{"formula": "cubic NiAgKF6", "sg": "F-43m, no. 216", "xc": "r2SCAN+U", "average volume per atom [Å³/atom]": 13.3}
{"formula": "CaAg2Ge2", "sg": "I4/mmm", "xc": "r²SCAN", "average volume per atom [Å³/atom]": 20.4, "observed": "volume = 20.49 Å³/atom (diffraction)"}
{"formula": "monoclinic TlK2AsOS2", "sg": "Cm, no. 8", "xc": "r²SCAN", "average volume per atom [Å³/atom]": 27.3}
{"formula": "rhombohedral CuLuO2", "sg": "R-3m, no. 166", "xc": "r²SCAN", "average volume per atom [Å³/atom]": 14.5}
{"formula": "trigonal AgLi2", "sg": "P-3m1, no. 164", "xc": "r²SCAN", "average volume per atom [Å³/atom]": 16.2}
{"formula": "cubic InCu2", "sg": "Fd-3m, no. 227", "xc": "r²SCAN", "average volume per atom [Å³/atom]": 14.6}
{"formula": "tetragonal GaReSi", "sg": "P4/nmm, no. 129", "xc": "r²SCAN", "average volume per atom [Å³/atom]": 13.6}
{"formula": "Lu4Nb3O12(AsO4)", "sg": "P-4", "xc": "r2SCAN+rVV10", "average volume per atom [Å³/atom]": 11.6}
{"formula": "monoclinic Na3Be2N5", "sg": "P2_1, no. 4", "xc": "r²SCAN", "average volume per atom [Å³/atom]": 13.1}
{"formula": "T2-Al2MgC2", "xc": "r²SCAN", "average volume per atom [Å³/atom]": 11.4, "observed": "volume = 11.49 Å³/atom (298 K, diffraction)"}
{"formula": "Nb2Se", "sg": "P4/nmm", "xc": "r²SCAN", "average volume per atom [Å³/atom]": 19.6, "observed": "Nb2Se (C2/m): volume = 18.51 Å³/atom (diffraction)"}
{"formula": "tetragonal Al5NaGe", "sg": "P4/nmm, no. 129", "xc": "GGA-PBEsol", "average volume per atom [Å³/atom]": 18.1}
{"formula": "LuYS3", "sg": "Pnma", "xc": "r²SCAN", "average volume per atom [Å³/atom]": 21.0}
{"formula": "rhombohedral AgRbCs3I3", "sg": "R-3m, no. 166", "xc": "r2SCAN+rVV10", "average volume per atom [Å³/atom]": 44.6}
{"formula": "tetragonal Ni2Ba3As2H4", "sg": "I4/mmm, no. 139", "xc": "r²SCAN", "average volume per atom [Å³/atom]": 19.9}
{"formula": "rhombohedral CoThH5", "sg": "R32, no. 155", "xc": "r²SCAN", "average volume per atom [Å³/atom]": 8.8}
{"formula": "orthorhombic perovskite barium zirconium sulfide", "xc": "r²SCAN", "average volume per atom [Å³/atom]": 25.2}
{"formula": "tetragonal HgRbS", "sg": "I4/mmm, no. 139", "xc": "r²SCAN", "average volume per atom [Å³/atom]": 41.8}
{"formula": "KSiH3", "sg": "R3m", "xc": "r²SCAN", "average volume per atom [Å³/atom]": 18.4, "observed": "KSiH3 (Pnma): volume = 16.26 Å³/atom (diffraction)"}
{"formula": "orthorhombic AlScC", "sg": "Cmcm, no. 63", "xc": "r2SCAN+rVV10", "average volume per atom [Å³/atom]": 14.1}
{"formula": "rhombohedral tellurium monoiodide (TeI)", "sg": "R-3m, no. 166", "xc": "optB86b-vdW", "average volume per atom [Å³/atom]": 36.4, "observed": "TeI (P-1): volume = 38.41 Å³/atom (diffraction)"}
{"formula": "tetragonal Ni4Ho3CaB16", "sg": "I-4m2, no. 119", "xc": "GGA-PBEsol", "average volume per atom [Å³/atom]": 9.8}
{"formula": "cubic ZnY3Cl3", "sg": "Pm-3m, no. 221", "xc": "GGA-PBEsol", "average volume per atom [Å³/atom]": 24.2}
{"formula": "triclinic beryllium fluoride (BeF2)", "sg": "P1, no. 1", "xc": "r2SCAN+rVV10", "average volume per atom [Å³/atom]": 15.3, "observed": "BeF2 (P6222): volume = 12.43 Å³/atom (diffraction)"}
{"formula": "SrSbO2Cl", "sg": "Cmcm", "xc": "r2SCAN+rVV10", "average volume per atom [Å³/atom]": 18.4}
{"formula": "tetragonal RuLaSi", "sg": "P4/nmm, no. 129", "xc": "r²SCAN", "average volume per atom [Å³/atom]": 21.6, "observed": "volume = 20.92 Å³/atom (diffraction)"}
{"formula": "rhombohedral La3CaON3", "sg": "R3m, no. 160", "xc": "r2SCAN+rVV10", "average volume per atom [Å³/atom]": 17.5}
{"formula": "C54 niobium disilicide", "sg": "Fddd, no. 70", "xc": "GGA-PBEsol", "average volume per atom [Å³/atom]": 14.4, "observed": "NbSi2 (P6222): volume = 14.60 Å³/atom (diffraction)"}
{"formula": "trigonal Cu2PdH2", "sg": "P-3m1, no. 164", "xc": "r²SCAN", "average volume per atom [Å³/atom]": 8.8}
{"formula": "AgNbO3", "sg": "R-3", "xc": "r2SCAN+rVV10", "average volume per atom [Å³/atom]": 13.3, "observed": "AgNbO3 (Pbcm): volume = 12.15 Å³/atom (292 K, diffraction)"}
{"formula": "orthorhombic rubidium trimolybdate (Rb2Mo3O10)", "sg": "Pnma, no. 62", "xc": "r²SCAN", "average volume per atom [Å³/atom]": 15.9}
{"formula": "monoclinic CsLiSO3·2H2O", "sg": "Cm, no. 8", "xc": "r²SCAN", "average volume per atom [Å³/atom]": 12.7, "observed": "volume = 12.84 Å³/atom (diffraction)"}